Formula & Symmetry & System & experiment & Functional & Remark & Highest-frequency Γ mode without LO–TO splitting [cm-1] \\
\hline
CuAu-ordered CuInS$_2$ & - & biaxially strained by +0.5% in the (001) plane & unstrained CuInS2 (I-42d): highest zone-centre phonon 328 cm⁻¹ (infrared spectroscopy) & GGA-PBEsol & without LO-TO splitting & 302 \\
monoclinic Ta$_2$O$_5$ & C2/m & P = 9 GPa & - & r²SCAN & without LO-TO splitting & 1030 \\
MgRh2NiC & P4/mmm & - & - & GGA-PBEsol & without LO-TO splitting & 563 \\
triclinic BaAl$_2$SiSe$_6$ & P1 & biaxially strained by -1.2% in the (010) plane & - & r²SCAN & without LO-TO splitting & 442 \\
monoclinic Sn$_2$PtS$_3$Se$_3$ & Cm & - & - & rVV10 & without LO-TO splitting & 301 \\
cubic Mg$_2$Sc$_6$O & Fm$\bar{3}$m & - & - & HSE & without LO-TO splitting & 346 \\
rhombohedral ordered SnS$_{0.5}$Te$_{0.5}$ & R$\bar{3}$m & - & - & GGA-PBEsol & without LO-TO splitting & 212 \\
tetragonal Cs$_2$GaCl$_5$ & I4mm & with the lattice vectors of Cs$_2$InCl$_5$ & - & GGA-PBEsol & without LO-TO splitting & 338 \\